{"formula": "orthorhombic Ba2BiFeS5", "sg": "Pnma", "xc": "r²SCANh", "theoretical direct band gap [eV]": 2.21, "measured": "band gap = 1.28 eV (orthorhombic Pnma, powder, UV-vis-NIR absorption)"}